HfZr4N5 (R-3m), -1.5% uniaxial strain along [0001] by PET-MAD-S 1.6 (machine-learned potential) -> average volume per atom 12.0 Å³ per atom
Fe2NF2Cl (Pmmm) by SevenNet-0 (machine-learned potential) (remark: not the ground state) -> bulk elastic modulus 68 GPa
CdCl2, sheet by PET-MAD-S 1.6 (machine-learned potential) -> lowest optical-branch frequency at the BZ center (negative for an imaginary mode) 122.3 1/cm
PbMgCdSn2S5 (I4mm) by DFT (PBE) -> average volume per atom 23.5 Å³ per atom
InScN2 (P3m1), -1% biaxial strain parallel to (0001) by DFT (PBEsol) -> conduction-band effective mass 0.21 m₀
B2 FeCo (Pm-3m) by rev-vdW-DF2 -> near-Fermi-level density of states (DOS, window half-width ≈ 0.2 eV) 0.855 states/eV per atom, mean Fermi velocity ⟨vF⟩ 3.148 10⁵ m/s, spin polarization near EF -69.12 %, maximum site-projected spin moment 2.684 Bohr magnetons [lab value: ordered moment = 2.8 μB (for Fe, ordered alloy, approximate, neutron diffraction and magnetization)]
stishovite (SiO2) (P42/mnm) by DFT (r2SCAN) -> calculated energy band gap 5.95 eV [lab value: optical gap = 8.75 eV (single crystal, 290 K, optical absorption threshold)]
CuAl2-type CrSb2 (I4/mcm), FM by DFT (PBEsol) -> net magnetic moment μ 0.59 μB per atom [lab value: CrSb2 (I4/mcm): saturation moment per atom = 0.4 μB (saturation moment)]